PBE+D3(BJ) gives a two-dimensional crystal of MoSeTe (Pmma, No. 51) (1 monolayer) an electron affinity (EA) of 3.77 eV.
r2SCAN+D4 predicts that a two-dimensional crystal of Sb2Se3 (Pnma, No. 62) (1 monolayer) has an electron affinity (EA) of 4.29 eV. In experiments on Sb2Se3 (Pnma), the electron affinity is 4.15 eV.
GGA-PBEsol gives La4MnFeCo2Si4 (I-42m, No. 121) a D_calc of 6.473 g cm⁻³, a mean nearest-neighbour distance of 2.538 Å, a cell length a of 5.695 Å, a cell length c of 14.18 Å, an average distance d_avg from Mn to the 4 nearest atoms of 2.315 Å and an average distance d_avg from Fe to the 4 nearest atoms of 2.307 Å.
GGA-PBEsol gives the Fe2As (100) surface (P4/nmm, No. 129) (3.6-Å-thick slab) a specific surface energy of 1.49 J/m^2.
r2SCAN meta-GGA gives the Mg2Sn2As3 (11-20) surface (R3m, No. 160) (10.1-Å-thick slab) a mean density of states in a window of roughly ±0.2 eV centred on EF of 0.153 states/eV per atom.
HSE06 hybrid DFT gives the RuAl2 (100) surface (I4/mmm, No. 139) (15.6-Å-thick slab) a calculated E_gap of 0.00 eV. In the lab, bulk RuAl2 (Fddd) shows a band gap of 0.3 eV (polycrystal, 95% dense, Arrhenius fit of resistivity above 500 K).
GGA-PBEsol predicts that AgP2BiSe6 (P21, No. 4) (remark: doubtful: it includes the strain energy of another functional's geometry) has a heat of formation of -0.12 eV/atom.
PBE+D3(BJ) gives a neutral V_Al center in SrAl2Si2 (P-3m1, No. 164) (pure-element reservoirs, 30-atom supercell) (remark: doubtful: it includes the strain energy of another functional's geometry) a formation energy E_f of 2.64 eV.
HSE06+D3(BJ) gives ordered Sc0.875Al0.125N (C2/m, No. 12) a calculated widest DOS gap near the Fermi level EF of 1.083 eV and a calculated HOMO-LUMO gap of 1.083 eV.
DFT-LDA predicts that ordered Ba0.5Sr0.5TiO3 (P4/mmm, No. 123) has a cell length a of 3.895 Å, a cell length c of 7.785 Å, a D_calc of 5.858 g cm⁻³, a mean nearest-neighbour distance of 2.096 Å and an average distance d_avg from Sr to the 12 nearest atoms of 2.723 Å.
GGA-PBE predicts that SrPbRu2O6 (I-42m, No. 121) (remark: doubtful: it includes the strain energy of another functional's geometry) has an energy relative to the composition-weighted average of SrRuO3 and PbRuO3 in their I4/mcm forms of -0.134 meV atom⁻¹.
GGA-PBE predicts that a neutral V_Rb center in RbWN2F (P4/mmm, No. 123) (pure-element reservoirs, 30-atom supercell) has a formation energy E_f of 1.93 eV.
GGA-PBEsol gives the (001) surface of LaMnSi2 (Cmcm) (6.0 Å film) a mean nearest-neighbour distance of 2.523 Å, a slab thickness between the outermost nuclei of 4.212 Å and a shortest interatomic distance of 2.302 Å.
PET-OMat-S (machine-learned potential) predicts that the (100) surface of Ti3Cr2N5 (C2/m) (16.7 Å film) has a specific surface energy of 2.00 J/m^2.
r2SCAN+rVV10 predicts that the (111) surface of L12 MnPt3 (Pm-3m) (11.2 Å film) has a vacuum work function of 5.24 eV.
GGA-PBE predicts that a neutral Ni_i center in Cs2Ni3Se4 (Fmmm, No. 69) (36-atom host supercell) (remark: doubtful: the moment doesn't fit the electron count, so bands are partly filled on this k-mesh) has a total spin magnetic moment of the cell of 1.141 Bohr magnetons and a maximum local spin moment of 0.339 Bohr magnetons.
rSCAN predicts that In2BiGaO6 (R3, No. 146) has an average electron effective mass of 0.56 m_0.
DFT-LDA gives a sheet of 3R-WS2 (R3m) (1 layer) a calculated minimum direct band gap of 1.909 eV. In experiments on bulk WS2 (3R, R3m), the smallest direct gap is 2.06 eV (77 K, A exciton transition energy, exciton binding not added).
r2SCAN meta-GGA predicts that Zn6SeTe5 (P3m1) has a calculated widest DOS gap near the Fermi level EF of 1.224 eV and a calculated HOMO-LUMO gap of 1.224 eV.
r2SCAN meta-GGA gives an In_Si center in TiVSiGe (Pmm2, No. 25) (dopant: In, 12.5%) a cell length a of 2.924 Å, a lattice parameter b of 8.225 Å, a cell length c of 4.926 Å, a ⟨dNN⟩ (dopant site, 12-fold coordination) of 2.822 Å and an atomic volume change ΔΩ/Ω0 of 2.061 %.
r2SCAN meta-GGA predicts that a Bi_Si center (next to 4 Mo, 2 Si and 4 W) in W2Mo3Si3 (Ibam, No. 72) (dopant: Bi, 16.7%) has a mean density of states in a window of roughly ±0.4 eV centred on EF of 0.608 states/eV per atom.
r2SCAN meta-GGA gives the (010) surface of HfWO4 (Pmmm) (10.3 Å film) (remark: doubtful: it includes the strain energy of another functional's geometry) a specific surface energy of 1.34 J/m^2.
GGA-PBE predicts that the (110) surface of NiCuAl2 (P4/mmm) (6.2 Å film) has a specific surface energy of 1.29 J/m^2.
WC gives the In2WO6 (001) surface (P42/mnm, No. 136) (4.8-Å-thick slab) a calculated minimum direct band gap of 0.811 eV.